Simulation summary

Compound; Symmetry; Method; Volume [Å³ per atom]; observed
La2Pt3Si; No. 26; revTPSS; 21; -
MgCd2ZnSe4; No. 82; DFT (r2SCAN); 27; -
Mn2Fe; No. 139; DFT (r2SCAN); 14; -
MgGeP2; I-42d; r2SCAN+rVV10; 22; -
Li2MgCdAs2; P-4m2; hybrid DFT (HSE06); 20; -
Co2Si-type Pd2Sn; -; DFT (r2SCAN); 17; -
La3AgSiS7; No. 173; r2SCAN+rVV10; 23; volume 22.67 Å³/atom (293 K, diffraction)
CuGePSe; R3m; DFT (r2SCAN); 20; -
Sc2MgN; No. 194; DFT (r2SCAN); 18; -
Ni31Si; No. 139; DFT (r2SCAN); 11; -
thortveitite-type cadmium pyrovanadate; -; hybrid DFT (HSE06); 14; Cd2V2O7 (P-1): volume 12.79 Å³/atom (296 K, diffraction)
strontium tungstate; No. 14; DFT (r2SCAN); 15; -
Ca2LaIr; No. 63; r2SCAN+rVV10; 31; -
Ti3Ni2Zn3; P4/mmm; DFT (r2SCAN); 14; -
Sr23Ca8CrO32; P4/mmm; r2SCAN0; 16; -
La2PdO4; Cmce; DFT (r2SCAN); 15; La2PdO4 (I4/mmm): volume 14.82 Å³/atom (diffraction)
LiZn2V3O8; No. 12; r2SCAN+rVV10; 10; -
Ni5InAl2; No. 139; DFT (r2SCAN); 12; -
Ba2NpNbO6; No. 12; DFT (r2SCAN); 16; -
tetragonal pentamolybdenum trisilicide; -; DFT (r2SCAN); 14; volume 14.17 Å³/atom (diffraction)
Fe2Co5Ni5; No. 12; DFT (r2SCAN); 11; -
UFeSi; No. 62; DFT (r2SCAN); 17; volume 16.23 Å³/atom (diffraction)
magnesium selenate; No. 63; r2SCAN+rVV10; 12; -
HfTaC; No. 62; revTPSS; 15; -